Simulation summary

formula & symmetry & system & measured & functional & remark & result \\
\hline
rubidium nickel trifluoride (RbNiF$_{3}$) & Pm$\bar{3}$m, no. 221 & - & - & CHGNet 0.3.0 (machine-learned potential) & - & modulus of rigidity (Hill average) 24.88 GPa; Hill Young's modulus E$_{H}$ 66.56 GPa; frequency of the highest optical mode at Γ in the computed cell 504.2 1/cm; polycrystalline Poisson's ratio ν (Hill average) 0.338; longitudinal sound velocity v$_{l}$ (polycrystalline) 4.638 km s⁻¹; transverse sound velocity v$_{t}$ of the polycrystalline aggregate 2.296 km s⁻¹ \\
InAl$_{2}$P$_{3}$ & P3m1, no. 156 & on the lattice of InAl2As3 & - & PBE & - & modulus of rigidity (Hill average) 37.26 GPa; Hill Young's modulus E$_{H}$ 86.44 GPa; single-crystal elastic constant C11 96.04 GPa; single-crystal elastic constant C12 18.15 GPa; single-crystal elastic constant C13 12.12 GPa \\
wurtzite InN & P63mc & - & C12 104 GPa (wurtzite, 300 K); InN (P63mc): C11 225 GPa (film, grazing-incidence inelastic x-ray scattering), C13 108 GPa (film, grazing-incidence inelastic x-ray scattering), C33 265 GPa (film, grazing-incidence inelastic x-ray scattering) & PBE+D3 & doubtful & modulus of rigidity (Hill average) 52.65 GPa; Hill Young's modulus E$_{H}$ 139.0 GPa; single-crystal elastic constant C11 205.2 GPa; single-crystal elastic constant C12 101.1 GPa; single-crystal elastic constant C13 82.02 GPa; single-crystal elastic constant C33 219.3 GPa \\
TiSi$_{4}$C$_{5}$ & R3m, no. 160 & - & - & SevenNet-l3i5 (machine-learned potential) & - & modulus of rigidity (Hill average) 64.88 GPa; Hill Young's modulus E$_{H}$ 173.3 GPa; single-crystal elastic constant C11 329.5 GPa; single-crystal elastic constant C12 122.9 GPa; single-crystal elastic constant C13 80.10 GPa; single-crystal elastic constant C33 353.9 GPa \\
ZrSiC$_{2}$ & P6$_{3}$mc, no. 186 & - & - & SevenNet-l3i5+D3(BJ) (machine-learned potential) & doubtful: the cell is unstable against strain in DFT & modulus of rigidity (Hill average) 41.28 GPa; Hill Young's modulus E$_{H}$ 112.5 GPa; single-crystal elastic constant C11 243.3 GPa; single-crystal elastic constant C12 103.1 GPa; single-crystal elastic constant C13 77.36 GPa; single-crystal elastic constant C33 223.5 GPa \\
Zr$_{2}$NSe & R$\bar{3}$m, no. 166 & - & - & SevenNet-0 (machine-learned potential) & - & modulus of rigidity (Hill average) 61.92 GPa; Hill Young's modulus E$_{H}$ 163.9 GPa; single-crystal elastic constant C11 223.4 GPa; single-crystal elastic constant C12 87.43 GPa; single-crystal elastic constant C13 126.7 GPa; single-crystal elastic constant C33 301.7 GPa \\
VIr2NbO8 & Imm2 & - & - & MACE-MPA-0 (machine-learned potential) & doubtful: it relaxed to a cell whose proportions differ from the given one's by over 8% & modulus of rigidity (Hill average) 65.42 GPa; Hill Young's modulus E$_{H}$ 178.9 GPa; polycrystalline Poisson's ratio ν (Hill average) 0.368; longitudinal sound velocity v$_{l}$ (polycrystalline) 6.230 km s⁻¹; transverse sound velocity v$_{t}$ of the polycrystalline aggregate 2.851 km s⁻¹; Debye temperature derived from elastic moduli 426.5 K \\
AlBNAs & R3m & - & - & PET-OMat-S (machine-learned potential) & - & modulus of rigidity (Hill average) 96.73 GPa; Hill Young's modulus E$_{H}$ 236.5 GPa; single-crystal elastic constant C11 311.1 GPa; single-crystal elastic constant C12 64.60 GPa; single-crystal elastic constant C13 52.44 GPa; single-crystal elastic constant C33 318.4 GPa \\
SiSn & P-6m2 & - & - & r2SCAN & - & modulus of rigidity (Hill average) 41.73 GPa; Hill Young's modulus E$_{H}$ 102.7 GPa; single-crystal elastic constant C11 127.6 GPa; single-crystal elastic constant C12 37.58 GPa; single-crystal elastic constant C13 22.82 GPa \\
GdCuGa$_{2}$ & Cmmm, no. 65 & - & - & PET-OMat-S (machine-learned potential) & - & modulus of rigidity (Hill average) 44.15 GPa; Hill Young's modulus E$_{H}$ 111.3 GPa \\
cadmium gallium sulfide (CdGa$_{2}$S$_{4}$) & Fd$\bar{3}$m, no. 227 & - & - & PET-OMat-S (machine-learned potential) & - & modulus of rigidity (Hill average) 25.73 GPa; Hill Young's modulus E$_{H}$ 68.78 GPa; single-crystal elastic constant C11 81.73 GPa; single-crystal elastic constant C12 64.40 GPa; single-crystal elastic constant C44 51.20 GPa; polycrystalline Poisson's ratio ν (Hill average) 0.337 \\
As$_{2}$Sn$_{2}$O$_{7}$ & Fd$\bar{3}$m, no. 227 & - & - & MACE-MPA-0 (machine-learned potential) & - & modulus of rigidity (Hill average) 72.86 GPa; Hill Young's modulus E$_{H}$ 188.6 GPa; single-crystal elastic constant C11 293.5 GPa; single-crystal elastic constant C12 82.40 GPa; single-crystal elastic constant C44 56.63 GPa; polycrystalline Poisson's ratio ν (Hill average) 0.294 \\
wurtzite beryllium selenide & - & - & - & r2SCAN & - & modulus of rigidity (Hill average) 55.62 GPa; Hill Young's modulus E$_{H}$ 135.4 GPa; ΔE relative to the ZB phase 7.30 meV per atom; polycrystalline Poisson's ratio ν (Hill average) 0.218; longitudinal sound velocity v$_{l}$ (polycrystalline) 6.036 km s⁻¹ \\
Ga2O3 & P-3m1 & - & Ga2O3 (β, C2/m): shear modulus 88 GPa (single crystal), Young's modulus 261 GPa (single crystal, thin suspended crystal, nanomechanical resonator) & CHGNet 0.3.0 (machine-learned potential) & doubtful: it relaxed to a cell whose proportions differ from the given one's by over 8% & modulus of rigidity (Hill average) 11.73 GPa; Hill Young's modulus E$_{H}$ 32.34 GPa; single-crystal elastic constant C11 196.5 GPa; single-crystal elastic constant C12 156.9 GPa; single-crystal elastic constant C13 -0.79 GPa; single-crystal elastic constant C33 9.92 GPa \\
CsCdF2I & Pmmm, #47 & - & - & PET-MAD-S 1.6 (machine-learned potential) & - & modulus of rigidity (Hill average) 14.05 GPa; Hill Young's modulus E$_{H}$ 37.31 GPa; polycrystalline Poisson's ratio ν (Hill average) 0.328; longitudinal sound velocity v$_{l}$ (polycrystalline) 3.271 km s⁻¹; transverse sound velocity v$_{t}$ of the polycrystalline aggregate 1.655 km s⁻¹; Debye temperature derived from elastic moduli 185.1 K \\
MnFeCo6 & P4/mmm & - & - & SevenNet-0 (machine-learned potential) & - & modulus of rigidity (Hill average) 55.75 GPa; Hill Young's modulus E$_{H}$ 147.3 GPa \\
ZrW & Cmmm, no. 65 & on the lattice of ZrTa & - & MACE-MPA-0 (machine-learned potential) & doubtful: it relaxed to a cell whose proportions differ from the given one's by over 8% & modulus of rigidity (Hill average) 46.35 GPa; Hill Young's modulus E$_{H}$ 125.0 GPa; polycrystalline Poisson's ratio ν (Hill average) 0.348; longitudinal sound velocity v$_{l}$ (polycrystalline) 4.209 km s⁻¹; transverse sound velocity v$_{t}$ of the polycrystalline aggregate 2.030 km s⁻¹; Debye temperature derived from elastic moduli 249.0 K \\
2H-indium monoarsenide & - & - & InAs (F-43m): shear modulus 29.5 GPa (isotropic average of measured elastic constants), Young's modulus 74 GPa & PBE & - & modulus of rigidity (Hill average) 24.48 GPa; Hill Young's modulus E$_{H}$ 62.78 GPa; single-crystal elastic constant C11 83.26 GPa; single-crystal elastic constant C12 35.00 GPa; single-crystal elastic constant C13 24.68 GPa; single-crystal elastic constant C33 97.07 GPa \\
Sc$_{2}$GaN$_{3}$ & I4/mmm, no. 139 & - & - & SevenNet-l3i5 (machine-learned potential) & - & modulus of rigidity (Hill average) 119.7 GPa; Hill Young's modulus E$_{H}$ 299.1 GPa; single-crystal elastic constant C11 358.7 GPa; single-crystal elastic constant C12 85.00 GPa; single-crystal elastic constant C13 144.6 GPa; single-crystal elastic constant C33 330.0 GPa \\
BAl$_{2}$PAs$_{2}$ & Imm2, no. 44 & - & - & PET-OMAD-S (machine-learned potential) & - & modulus of rigidity (Hill average) 50.51 GPa; Hill Young's modulus E$_{H}$ 127.1 GPa; polycrystalline Poisson's ratio ν (Hill average) 0.259; theoretical Vickers hardness (H$_{v}$, empirical model) 7.626 GPa; longitudinal sound velocity v$_{l}$ (polycrystalline) 6.514 km s⁻¹; transverse sound velocity v$_{t}$ of the polycrystalline aggregate 3.717 km s⁻¹ \\
CdHg$_{5}$Se$_{6}$ & Pm, no. 6 & - & - & Stillinger-Weber (force field) & - & modulus of rigidity (Hill average) 20.61 GPa; Hill Young's modulus E$_{H}$ 54.60 GPa; polycrystalline Poisson's ratio ν (Hill average) 0.325; longitudinal sound velocity v$_{l}$ (polycrystalline) 3.184 km s⁻¹; transverse sound velocity v$_{t}$ of the polycrystalline aggregate 1.622 km s⁻¹; Debye temperature derived from elastic moduli 178.0 K \\
CsNaCd$_{8}$As$_{6}$ & Pmmm, no. 47 & - & - & MACE-MPA-0 (machine-learned potential) & - & modulus of rigidity (Hill average) 5.84 GPa; Hill Young's modulus E$_{H}$ 16.22 GPa \\
SnGe2SiO8 & C2/m & - & - & MACE-MPA-0 (machine-learned potential) & - & modulus of rigidity (Hill average) 129.8 GPa; Hill Young's modulus E$_{H}$ 323.4 GPa \\
CdZn$_{2}$O$_{3}$ & P3m1, no. 156 & - & - & PBEsol & doubtful & modulus of rigidity (Hill average) 28.35 GPa; Hill Young's modulus E$_{H}$ 79.08 GPa; single-crystal elastic constant C11 159.8 GPa; single-crystal elastic constant C12 100.9 GPa; single-crystal elastic constant C13 101.3 GPa; single-crystal elastic constant C33 210.7 GPa \\